Calculated properties

When the (010) surface of TiAl2N3 in Pmmn (6.1 Å film) is calculated with PBEsol, the work function φ is 3.13 eV.
When the neutral point defect Al<sub>Ga</sub> (site 3 of 3) in ordered Ga<sub>0.6</sub>Al<sub>0.4</sub>Sb in Cm, #8 (30-atom supercell) is calculated with LAK, the calculated largest E<sub>g</sub> near the Fermi energy is 1.046 eV and the calculated energy gap between occupied and unoccupied states is 1.046 eV. In the lab, Ga0.6Al0.4Sb (alloy, F-43m) shows a band gap of 1.16 eV (300 K, cast ingot, p-type 8.6e17 to 2.8e18 cm-3, optical).
We ran HSE06@PBE on Cs<sub>2</sub>NaAlH<sub>6</sub> in Fm-3m, #225 and found that its calculated energy gap is 3.26 eV.
We ran PBE on Sc<sub>3</sub>In<sub>3</sub>AlGaN<sub>8</sub> in Cm, #8 and found that its formation enthalpy is -0.90 eV atom⁻¹.
We ran LDA on InTe in P-6m2 (remark: doubtful: the gap is so narrow that the bands may be crossed or inverted) and found that its calculated energy gap is 0.07 eV. Experimentally, InTe (tetragonal TlSe-type, I4/mcm) has a band gap of 0.4 eV (77 K, scanning tunnelling spectroscopy).
When a (110)-oriented surface of ordered Hf<sub>0.5</sub>Zr<sub>0.5</sub>C in P4/mmm, #123 (11.5 Å thick) is calculated with rev-vdW-DF2, the density of states within about 0.2 eV of the Fermi energy is 0.192 states/eV per atom.
We ran r2SCAN on the (11-20) surface of Al4PAs2Sb in P3m1 (10.2 Å film) and found that its conduction band minimum below the vacuum level is 3.81 eV.
When a freestanding sheet of MoPBr in P6<sub>3</sub>mc, #186 (4 layers thick) is calculated with PBE+D3(BJ), the energy of cleavage is 1.11 J m⁻².
When a slab cut parallel to the (11-20) plane of yttrium orthoaluminate (slab thickness of about 11 Å) is calculated with PBE, the conduction band minimum below the vacuum level is 2.46 eV.
When the (11-20) surface of LiMgH3 in R3c (7.4 Å film) is calculated with PBE, the surface energy σ is 0.59 J m⁻².
When Fe3Ni in Fm-3m is calculated with r2SCAN, the V/N is 11.6 Å3/atom.
When a (010)-oriented surface of lautite (CuAsS) (7.5 Å thick) is calculated with PBEsol, the surface energy σ is 0.51 J m⁻².